r²SCAN+U gives V2MnTeO7 in P-1 (remark: without LO-TO splitting) a highest optical phonon frequency at Γ of 915 1/cm.
PBEsol+U gives double perovskite WMnBa2O6 (remark: without LO-TO splitting) a highest optical phonon frequency at Γ of 814 1/cm. When WMnBa2O6 (Fm-3m) is measured, the highest zone-centre phonon is 810 cm⁻¹ (powder, Raman).
r2SCAN meta-GGA predicts that NbMg2N3 in C2/c (remark: without LO-TO splitting) has a highest optical phonon frequency at Γ of 795 1/cm.
r2SCAN meta-GGA gives Au2YSi2 in I4/mmm (remark: without LO-TO splitting) a highest optical phonon frequency at Γ of 481 1/cm.
r²SCAN+rVV10 predicts that ordered MgSe0.75S0.25 in Pmn21 (remark: without LO-TO splitting) has a highest optical phonon frequency at Γ of 343 1/cm.
r2SCAN meta-GGA predicts that Ti3O3N2 in Cmcm (remark: without LO-TO splitting) has a highest optical phonon frequency at Γ of 742 1/cm.
r2SCAN meta-GGA predicts that Sc2CuB4O10 in P21/c (remark: without LO-TO splitting) has a highest optical phonon frequency at Γ of 1114 1/cm.
r2SCAN meta-GGA predicts that Na2HPO4·H2O in P-1 (remark: without LO-TO splitting) has a highest optical phonon frequency at Γ of 3480 1/cm.
r²SCAN+U predicts that VTiO4 in Cm (remark: without LO-TO splitting) has a highest optical phonon frequency at Γ of 698 1/cm.
r2SCAN meta-GGA predicts that Zn2PdF6 in P-31m (remark: without LO-TO splitting) has a highest optical phonon frequency at Γ of 480 1/cm.
r²SCAN+rVV10 gives Ba6As3O in Cmc21 (remark: without LO-TO splitting) a highest optical phonon frequency at Γ of 309 1/cm.
r²SCAN+rVV10 predicts that SrHgGeSe4 in Ama2 (remark: without LO-TO splitting) has a highest optical phonon frequency at Γ of 297 1/cm.
r²SCAN+rVV10 gives RhO2F4 in P-1 (remark: without LO-TO splitting) a highest optical phonon frequency at Γ of 1593 1/cm.
r2SCAN meta-GGA gives ordered Mg0.5Cd0.5S in I-42d (remark: without LO-TO splitting) a highest optical phonon frequency at Γ of 350 1/cm.
r²SCAN+rVV10 predicts that Ca2GeBr6 in P-31m (remark: without LO-TO splitting) has a highest optical phonon frequency at Γ of 220 1/cm.
r2SCAN meta-GGA gives NaYB4H16 in C2221 (remark: without LO-TO splitting) a highest optical phonon frequency at Γ of 2582 1/cm.
r2SCAN meta-GGA gives NdEr3S6 in P21/m (remark: without LO-TO splitting) a highest optical phonon frequency at Γ of 349 1/cm.
r2SCAN meta-GGA predicts that ZnKPO4 in Pna21 (remark: has imaginary modes; without LO-TO splitting) has a highest optical phonon frequency at Γ of 1145 1/cm.
r2SCAN meta-GGA gives BaScP2O8 in P-3m1 (remark: has imaginary modes; without LO-TO splitting) a highest optical phonon frequency at Γ of 1042 1/cm.
r²SCAN+U predicts that NiNaRb2F6 in I4/mmm (remark: has imaginary modes; without LO-TO splitting) has a highest optical phonon frequency at Γ of 611 1/cm.
r²SCAN+rVV10 gives HfAg2BaSe4 in I222 (remark: without LO-TO splitting) a highest optical phonon frequency at Γ of 235 1/cm.
r²SCAN+U predicts that IrFeBi2O8 in Cmmm (remark: has imaginary modes; without LO-TO splitting) has a highest optical phonon frequency at Γ of 609 1/cm.
r²SCAN+U predicts that CrNaGe2O6 pyroxene (remark: without LO-TO splitting) has a highest optical phonon frequency at Γ of 926 1/cm.
r²SCAN+U gives PtNiF6 in P-31c (remark: without LO-TO splitting) a highest optical phonon frequency at Γ of 640 1/cm.